Computed values

Crystal & Symmetry & System & Method & Remark & Result & observed \\
\hline
ZrS2 & P21/c & (001) surface, 9.3 Å film & HSE06@PBE & - & theoretical smallest direct gap 2.228 eV & - \\
α-Ti2O3 (0001) surface & - & film thickness 6.9 Å & DFT (PBEsol) & - & work function 3.15 eV & Ti2O3 (R-3c): work function = 3.9 eV (single crystal, (10-12) face, UHV cleaved) \\
pyrite CuS2 (001) surface & - & film thickness 8.7 Å & DFT (PBE) & - & surface energy 0.19 J/m2 & - \\
monoclinic BiSbSeTe2 & Pm, monoclinic & - & r²SCAN+D3(BJ) & - & mean electron effective mass 0.17 m_e & - \\
hexagonal ZnSe & - & V_{Se}^0, 36-atom supercell & DFT (PBEsol) & - & mean outward shift of the defect site's first shell of neighbours -0.315 Å; largest shift of a host atom 0.742 Å & - \\
orthorhombic NbW3 & Cmmm, orthorhombic & - & DFT (PBE) & - & theoretical band gap 0.00 eV & - \\
alpha-NaFeO2-type KBiS2 (11-20) surface & - & film thickness 12.3 Å & DFT (r2SCAN) & - & electron affinity 2.37 eV & - \\
2H-WTe2 & - & W_{Te}^0, (0001)-oriented, in-plane biaxial strain of +2.4%, supercell size 24 atoms & DFT (PBE) & doubtful & net spin moment of the cell 0.123 μB; largest spin moment on one atom 0.037 μB & - \\
In2GaAsP2 & Cc & (010) surface, 12.3 Å film & DFT (r2SCAN) & - & ionization energy 5.38 eV & - \\
tetragonal SrPd2Ge2 & I4/mmm, tetragonal & - & RPBE & - & density of states within about 0.4 eV of the Fermi level 0.543 states/eV per atom & - \\
hexagonal TaNbS2Te2 & P-6m2, hexagonal & - & DFT (PBEsol) & doubtful & density of states within about 0.4 eV of the Fermi level 0.791 states/eV per atom & - \\
rhombohedral PbSnS2 (11-20) surface & R-3m, rhombohedral & film thickness 4.2 Å & HSEsol & - & ionization energy 5.27 eV & - \\
hexagonal NbMoN2 (11-20) surface & P-6m2, hexagonal & film thickness 5.9 Å & DFT (PBE) & - & density of states within about 0.2 eV of the Fermi level 0.525 states/eV per atom & - \\
AlB2P3 & Cmc21 & neutral B vacancy, 72-atom cell & DFT (PBE) & - & mean outward shift of the defect site's first shell of neighbours 0.002 Å; largest shift of a host atom 0.107 Å & - \\
antifluorite Na2O & - & - & DFT (PBE) & - & volume 14.8 Å³/atom & volume = 14.25 Å³/atom (diffraction) \\
Cu3Al & Pmmn & (100) surface, 4.2 Å film & PBEsol+D3(BJ) & - & density of states within about 0.2 eV of the Fermi level 0.460 states/eV per atom & - \\
TiHf3C3N & R3m & neutral N vacancy, 32-atom cell & DFT (PBE) & - & density of states within about 0.4 eV of the Fermi level 0.186 states/eV per atom & - \\
B2NP & P3m1 & (11-20) surface, 8.7 Å film & GLLB-SC & - & theoretical band gap 1.64 eV & - \\
MnFeSe2 & P-3m1 & - & DFT (PBE) & - & lattice constant a 3.802 Å; lattice constant c 5.306 Å; density 6.719 g/cm³; mean distance to the nearest neighbour 2.522 Å; shortest distance between two atoms 2.479 Å & - \\
rhombohedral Nb2CN & R-3m, rhombohedral & C_{i}^0, supercell size: 28 atoms, reference: pure elements & DFT (PBEsol) & - & formation energy 4.54 eV & - \\
tetragonal TiMoN (110) surface & I4_1md, tetragonal & film thickness 4.4 Å & vdW-DF-C09 & doubtful: it includes the strain energy of another functional's geometry & surface energy 3.36 J/m2 & - \\
Ga2AlInO6 & R3 & neutral Al-on-In antisite, 40-atom cell & PBE0@PBE & - & theoretical widest gap near the Fermi level 5.111 eV; theoretical gap between filled and empty levels 5.111 eV & - \\
AlB2-type YB2 & P6/mmm & - & DFT (PBE) & - & density of states within about 0.2 eV of the Fermi level 0.317 states/eV per atom; mean Fermi velocity 6.140 10⁵ m/s & - \\
Hf4C3N & Pm-3m & Nb substituting for Hf (next to 6 C), 1 in 16 & DFT (PBE) & - & density of states within about 0.4 eV of the Fermi level 0.207 states/eV per atom & - \\